Computed values

* Mn4Rh4Ir3PtSi4 [P-43m]: HSE calculated bandgap energy 0.00 eV
* NaNiTl2F6 [I4/mmm]: SevenNet-0 (machine-learned potential) (remark: doubtful) minimum optical phonon frequency ω_min at the Γ point (imaginary modes negative) -94.89 cm-1
* C5FeO5 [C2/c], +1% biaxial strain in the (001) plane: rVV10 calculated bandgap energy 3.36 eV
* MgNi2O5 [Cmcm], spins ferromagnetic: GAM total magnetic moment per atom 0.40 μB/atom
* VCrB2 [No. 38], (001) biaxial strain, ε∥ = +2.25%, ε⊥ = 0: GGA-PBEsol density of states within about 0.2 eV of the Fermi energy 0.596 states/eV per atom, mean magnitude of the group velocity on the Fermi surface 3.329 10⁵ m/s, strain energy per atom 18.78 meV/atom, average in-plane stress (tensile positive) 15.05 GPa
* MgGa2HfO6 [No. 146]: SevenNet-0 (machine-learned potential) (remark: without LO-TO splitting) ω_max(Γ) 658 cm-1
* Ta2O5 [No. 12], -2.25% (010) biaxial strain: LAK hole effective mass (harmonic mean over directions) 1.315 m₀
* CrTiF5 [No. 71]: TM (remark: doubtful: the run may have ended in a false, metastable or unconverged electronic or spin state) total magnetic moment per atom 0.59 μB/atom; vs measured: CrTiF5 (C2/c): saturation moment per atom = 0.254 μB
* Ag7Cu [C2/m]: GFN1-xTB (tight binding) VRH shear modulus G 21.55 GPa, VRH-averaged elastic modulus E 60.66 GPa, isotropic Poisson ratio (VRH) 0.407, speed of sound (longitudinal, polycrystalline) 3.856 km s⁻¹, polycrystalline shear wave velocity 1.524 km s⁻¹, Debye temperature (elastic) 195.1 K
* ordered In0.6Ga0.4Sb [No. 119], under +1.5% shear between [110] and [001]: r²SCAN strain energy per atom 0.733 meV/atom, shear stress 0.487 GPa
* post-perovskite CaPtO3, under +2.25% shear between [100] and [010]: GGA-PBEsol strain energy per atom 1.544 meV/atom, shear stress 1.935 GPa
* Ag3AsO4 [No. 218]: r²SCAN formation energy per atom -0.77 eV/atom; vs measured: formation enthalpy = -0.821 eV per atom (at 298 K)
* Ge5Si2C7 [R3m]: r²SCAN+rVV10 volume 11.9 Å3/atom
* InScGe2O7 [C2], on the lattice of YScGe2O7: MS1 hole effective mass (harmonic mean over directions) 1.460 m₀
* Nb2Cr2CN2 [No. 44]: SevenNet-0 (machine-learned potential) volume 11.0 Å3/atom
* CaMgCu2Al2 [No. 164]: DFT-LDA density of states within about 0.2 eV of the Fermi energy 0.399 states/eV per atom
* TlMnF6 [No. 148]: r²SCAN volume 14.7 Å3/atom
* Ta3NbN5 [No. 8]: GGA-PBEsol volume 11.0 Å3/atom
* 1T-SnSe2, (10-10) biaxial strain, ε∥ = +1.5%, ε⊥ = 0: r²SCAN+rVV10 CBM effective mass 0.35 m₀; vs measured: unstrained SnSe2 (trigonal, P-3m1): electron mass = 2.9 m_e (density-of-states)
* CdBe4S2Se3 [No. 44]: r²SCAN+rVV10 (remark: doubtful) CBM effective mass 0.43 m₀
* Sn3Te4 [No. 166], +0.75% (0001) biaxial strain: HSE density of states within about 0.2 eV of the Fermi energy 0.185 states/eV per atom
* In6P3AsSb2 [No. 156]: GGA-PBEsol formation energy per atom -0.11 eV/atom
* BaRu2SiP [No. 107]: PET-OMAD-S (machine-learned potential) VRH shear modulus G 56.86 GPa, VRH-averaged elastic modulus E 137.5 GPa, elastic stiffness constant C11 199.3 GPa, elastic stiffness constant C12 82.77 GPa, elastic stiffness constant C13 41.23 GPa, elastic stiffness constant C33 77.57 GPa
* TaNb2Cr4Mo [No. 47]: GGA-PBEsol density of states within about 0.2 eV of the Fermi energy 0.654 states/eV per atom, VRH shear modulus G 86.63 GPa, VRH-averaged elastic modulus E 231.0 GPa, isotropic Poisson ratio (VRH) 0.333, speed of sound (longitudinal, polycrystalline) 5.929 km s⁻¹, polycrystalline shear wave velocity 2.965 km s⁻¹